DFT results

orthorhombic Zr₂VCN₂ in Imm2, orthorhombic, (010) slab, 4.5 Å thick film
functional: AM05
density of states within about 0.2 eV of the Fermi level: 0.474 states/eV per atom

AuAg2Sn in I-4m2, (100) surface, 4.3 Å film
functional: HISS
remark: doubtful
density of states within about 0.2 eV of the Fermi level: 0.289 states/eV per atom

CoPt in I41/amd
functional: MS-PBEl
density of states within about 0.2 eV of the Fermi level: 0.779 states/eV per atom
mean Fermi velocity: 3.589 10⁵ m/s
spin polarisation near the Fermi level: -46.77 %
largest spin moment on one atom: 1.996 μB
lab value: CoPt (P4/mmm): ordered moment 1.7 μB (for Co, on a powder)

hexagonal ScAl₂ in P6/mmm, hexagonal
functional: DFT-HSE06
density of states within about 0.2 eV of the Fermi level: 0.314 states/eV per atom
mean Fermi velocity: 6.748 10⁵ m/s

hexagonal NbTe₂ in P6₃/mmc, hexagonal, sheet, 1-layer-thick film
functional: HSE06+D3(BJ)
density of states within about 0.2 eV of the Fermi level: 0.636 states/eV per atom

tetragonal WCo₂Ni in I4/mmm, tetragonal, (100) slab, 3.6 Å thick film
functional: DFT-HSE06
density of states within about 0.2 eV of the Fermi level: 0.688 states/eV per atom

monoclinic Nb₁₀Mo in C2/m, monoclinic, (001) slab, 6.2 Å thick film
functional: SG4
density of states within about 0.2 eV of the Fermi level: 1.148 states/eV per atom

tetragonal Sc₄TiIr₅ in P4/mmm, tetragonal, (110) slab, 8.7 Å thick film
functional: DFT-HSE06
density of states within about 0.2 eV of the Fermi level: 0.488 states/eV per atom

Ag₈Ge, (100) film, with a thickness of about 9 Å
functional: MS0
density of states within about 0.2 eV of the Fermi level: 0.272 states/eV per atom

tetragonal SrCuZnGe₂ in P4/nmm, tetragonal
functional: DFT-PBEsol
remark: doubtful
density of states within about 0.2 eV of the Fermi level: 0.294 states/eV per atom

monoclinic Mo₂AsS₂ in P2₁/m, monoclinic, (010) slab, 4.7 Å thick film
functional: DFT-HSE06
density of states within about 0.2 eV of the Fermi level: 0.275 states/eV per atom

orthorhombic Sc₃BiTe₂ in Immm, orthorhombic
functional: optB86b-vdW
density of states within about 0.2 eV of the Fermi level: 0.676 states/eV per atom